crystal & symmetry & method & remark & calculated Eg [eV] & lab value \\
\hline
Ca2 Ge1 N4 Si1 & C2 & HSE06 hybrid DFT & - & 4.03 & - \\
As2 Mg1 Zr1 & R-3m & r2SCAN meta-GGA & - & 0.00 & - \\
TaReTe4 & Pmma & HSE06 hybrid DFT & - & 0.80 & - \\
Cs1 I5 In4 & R-3m & HSE06 hybrid DFT & - & 1.84 & - \\
Cl2 I4 Pd1 & I4_1md & DFT (PBE) & - & 1.36 & - \\
Cs2 F7 Pa1 & C2/c & HSE06 hybrid DFT & - & 6.28 & - \\
Br6 Ca1 Cs2 Sr1 & I4/m & HSE06 hybrid DFT & - & 5.77 & - \\
F6 Lu3 O4 P1 & C222 & HSE06 hybrid DFT & - & 7.48 & - \\
Bi1 Cd1 Cl1 S2 & Pnma & DD-RSH-CAM with spin-orbit coupling & - & 2.60 & - \\
PbFCl-type SmOCl & - & r2SCAN meta-GGA & 4f levels left out & 5.33 & optical gap = 4.74 eV (tetragonal layered, DyOCl-type, powder, diffuse reflectance spectroscopy) \\
Ca3PbSe4 & Pm-3m & r2SCAN+rVV10 & - & 1.32 & - \\
Co1 Cu1 Hf2 Sn2 & P3m1 & r2SCAN meta-GGA & - & 0.00 & - \\